Computed values

Q: What does revPBE give for the (110) face of B2 SiRu (10.3 Å thick)?
A: The calculated band gap is 0.00 eV.
In experiments on bulk SiRu (P213), the band gap is 0.31 eV (activated resistivity).

Task: estimate the PBE result for Sc₃In₂GaN₆ (C2/m, no. 12).
Answer: energy of mixing from ScGaN2 and ScInN2 in the P4/mmm structure 3.189 meV/atom and hole mass (harmonic mean over directions) 0.617 m_e

Q: What does PBEsol give for a neutral Na vacancy (site 4 of 4) in Na4SnO3 (P1) (32-atom cell, from the pure elements)?
A: The formation energy is 2.08 eV.

Task: estimate the r²SCAN+D3(BJ) result for beryllium bromide (BeBr₂) (Ibam, no. 72).
Answer: lattice constant a 5.512 Å, lattice constant b 10.40 Å and lattice constant c 5.527 Å
In experiments on it, a = 5.569, b = 10.405, c = 5.543 Å (diffraction, on the paper's own axes).

Q: What does PBE give for the (001) surface of Mo2C (Pbcn) (7.8 Å film)?
A: The density of states within about 0.2 eV of the Fermi level is 0.786 states/eV per atom.

Task: estimate the PBEsol result for O substituting for N (site 2 of 2) in β-Si3N4 (P63/m) (1 in 16).
Answer: lattice constant a 7.649 Å, lattice constant c 2.924 Å, mean distance from the doped site to its 3 nearest neighbours 1.813 Å and change in volume per atom 0.963 %

Q: What does PBEsol give for neutral V(C) in rock-salt tantalum monocarbide (in the tantalum-rich limit, using a cell of 32 atoms)?
A: The formation energy is -0.68 eV.

Q: What does PBEsol give for neutral Al(Ga) (next to 4 As) in Ga₅AlP₂As₄ (R3, no. 146) (periodic cell with 24 atoms)?
A: The mean outward shift of the defect site's first shell of neighbours is 0.004 Å and the largest shift of a host atom is 0.006 Å.